1. Ba2La2Co4O11 (Pmmm): r2SCAN+U shear modulus μ 73 GPa, E-modulus 187 GPa
2. cubic Hg3Se2Cl2(211) slab (I2_13, cubic): r2SCAN+rVV10 γ_surf 0.4 J/m²
3. monoclinic Al3Cu7Ca2 (P2/m, monoclinic): DFT (r2SCAN) crystal density 5.34 g/cm^3, E_compound − E_competing phases 5 meV/atom, E_coh 3.77 eV per atom, N(E_F) 0.45 per eV per atom
4. monoclinic Ag3SrSb2 (C2/m, monoclinic): DFT (r2SCAN) atomic volume 25 A^3/atom
5. Mn23B6 (Fm-3m), (111) surface: DFT (r2SCAN) γ_surf 1.9 J/m²
6. Na3Sc(BO3)2 (P21/c): DFT (r2SCAN) enthalpy of formation -2.7 eV per atom
7. monoclinic TaTi5C6 (C2/m, monoclinic): DFT (r2SCAN) atomic volume 10 A^3/atom
8. tetragonal SnCdAg2Te4 (I-4, tetragonal): the RPA on the volume (on r2SCAN's orbitals) V_0 (RPA) 33.11 A^3/atom
9. tetragonal Zn3Co4 (I4/mmm, tetragonal): DFT (r2SCAN) maximum local magnetic moment 1.79 Bohr magnetons, μ_0M_s 0.93 T, magnitude of the spin polarisation of the Fermi-level density of states 41.5 %, energy of the lowest non-ferromagnetic order relative to the ferromagnetic state 5 meV per magnetic atom
10. cubic PdSc2 (Fd-3m, cubic): DFT (r2SCAN) total magnetic moment per atom 0.0 μ_B/atom
11. rock-salt MgS (Fm-3m, cubic): r2SCAN+rVV10 atomic volume 17 A^3/atom; vs experimental value: volume 17.61 Å³/atom (diffraction)
12. zinc-blende CdS: r2SCAN+rVV10 crystal density 4.80 g/cm^3, E_compound − E_competing phases -394 meV/atom, E_coh 2.97 eV per atom; vs experimental value: density 4.82 g/cm³ (cubic); CdS (P63mc): cohesive energy 538 kJ/mol (heats of formation)